HfTi₂MoC₂N₂ [P1, No. 1]
functional: DFT (r2SCAN)
V/N: 10.5 Å³ per atom

LiInGeS4 [I-4]
functional: WC
V/N: 23.5 Å³ per atom

UOsGa₅ [P4/mmm, No. 123], biaxially strained by +1% in the (100) plane
functional: CHGNet 0.3.0 (machine-learned potential)
V/N: 18.4 Å³ per atom

Rh3Zn2As [P-3m1]
functional: PET-OMAD-S (machine-learned potential)
V/N: 13.4 Å³ per atom

TiPdHg₂ [P4/mmm, No. 123]
functional: DFT (PBEsol)
remark: not the ground state
V/N: 17.9 Å³ per atom

SiH₈ [I4̄m2, No. 119], at p = 1 GPa
functional: PET-OMAD-S+D3(BJ) (machine-learned potential)
V/N: 8.3 Å³ per atom

SrB2PtO6 [R-3], -1.2% biaxial strain in the (0001) plane
functional: DFT (LDA)
V/N: 11.0 Å³ per atom

Zr₄N [Pm3̄m, No. 221]
functional: hybrid DFT (HSE06)
V/N: 18.8 Å³ per atom

wadsleyite-type zinc silicate, biaxially strained by +1.5% in the (001) plane
functional: DFT (r2SCAN)
V/N: 10.0 Å³ per atom
measured: unstrained Zn2SiO4 (Imma): volume 9.90 Å³/atom (diffraction)

uranium arsenide [Pm3̄m, No. 221]
functional: MACE-MPA-0 (machine-learned potential)
V/N: 21.3 Å³ per atom
measured: UAs (Fm-3m): volume 23.96 Å³/atom (diffraction)

BeCdHgSe3 [P3m1], +0.5% biaxial strain in the (0001) plane
functional: DFT (r2SCAN)
V/N: 25.2 Å³ per atom

CsRbK₂Sr₄Bi₄ [I4mm, No. 107], biaxially strained by +0.8% in the (001) plane
functional: DFT (r2SCAN)
V/N: 48.3 Å³ per atom

BaSrAgBi [F4̄3m, No. 216], biaxially strained by +1% in the (111) plane
functional: LAK
V/N: 37.7 Å³ per atom

Pb₂HfSnO₆ [P4/mmm, No. 123]
functional: DFT (r2SCAN)
V/N: 13.8 Å³ per atom

Ta₆WMo [I4/mmm, No. 139], biaxially strained by +1% in the (110) plane
functional: PET-OMAD-S (machine-learned potential)
V/N: 17.2 Å³ per atom

Na₂MgSnSSe₃ [Cm, No. 8]
functional: hybrid DFT (HSE06)
V/N: 28.9 Å³ per atom